Simulation summary

Hg3Ga2Br8 (space group P-1) / r2SCAN+rVV10 / mean atomic volume 31 Å³ per atom
PbO (space group Cmc21) / HSE06+D3 / mean atomic volume 19 Å³ per atom [experimental value: PbO (P4/nmm): volume 19.88 Å³/atom (300 K, diffraction)]
KF2 (space group I4/mmm) / PBE0 / mean atomic volume 18 Å³ per atom
Cs2PdI4 (space group P4/mmm) / r2SCAN+rVV10 / mean atomic volume 49 Å³ per atom
Li2AuF6 (space group P4_2/mnm) / DFT (r2SCAN) / mean atomic volume 12 Å³ per atom
Mg3Pt5O12 (space group Immm) / DFT (r2SCAN) / mean atomic volume 11 Å³ per atom
Ce2Ag8Al9 (space group R-3m) / DFT (PBE) / mean atomic volume 18 Å³ per atom
KIr2B2 (space group I4/mmm) / DFT (PBE) / mean atomic volume 19 Å³ per atom
SrLaGaO4 (space group I4mm) / DFT (r2SCAN) / mean atomic volume 13 Å³ per atom
Co2ZnAl4 (space group C2/m) / DFT (r2SCAN) / mean atomic volume 14 Å³ per atom
ordered ZrI0.5Br1.5 (space group P3m1) / r2SCAN+rVV10 / mean atomic volume 26 Å³ per atom
Cs2NaPbF6 (space group Fm-3m) / DFT (r2SCAN) / mean atomic volume 19 Å³ per atom
CeCdF6 (space group P4_2/m) / r2SCAN+rVV10 / mean atomic volume 13 Å³ per atom
Rb2CuAuF8 (space group Fmmm) / DFT (r2SCAN) / mean atomic volume 18 Å³ per atom
Rb3Ag2Cl7 (space group I4/mmm) / r2SCAN+rVV10 / mean atomic volume 28 Å³ per atom
SrCaCd (space group P42/mcm) / DFT (r2SCAN) / mean atomic volume 38 Å³ per atom